First-principles data

r2SCAN+rVV10 gives lithium zinc nitride (F-43m) a density of 5.03 g/cm³, an energy above competing phases of -100 meV/atom and a cohesive energy of 3.12 eV/atom. When it is measured, the density is 4.61 g/cm³ (antifluorite type).
HSE06 predicts that stannite AZTS has a computed least direct gap of 1.36 eV.
r2SCANh gives CdIn4As4Se (R3m) a computed band gap of 0.54 eV.
r2SCAN predicts that Ti3Tc2Pd (P-3m1) has a net moment of 0.00 μB per atom.
RPBE predicts that 1T-rhodium ditelluride (pH: 0) has a potential at which OH adsorbs in RPBE of 0.99 V and an electrosorption valency of OH in RPBE of -1.
r2SCAN predicts that YTa7O19 (P-6c2) has a volume of 12.3 Å³ per atom.
r2SCAN gives Mg5Au3 (I4/mcm) a shear modulus of 32 GPa and a Young's modulus of 85 GPa.
HSE06 predicts that lithium cyanide (Pnma) has a computed least direct gap of 7.27 eV.
r2SCAN predicts that Sc5N4 (R-3m) has an energy of formation of -1.94 eV per atom.
r2SCAN gives a neutral vacant Y site in Y2MgIr2 (P4/mbm) (Y-rich) a defect formation energy of 3.62 eV.
HSE06 gives trilead tetraoxide (Pbam) a net moment of 0.00 μB per atom.
HSE06 gives potassium orthomolybdate (C2/m) a volume of 18.6 Å³ per atom. Experiment gives it a volume of 18.21 Å³/atom (diffraction).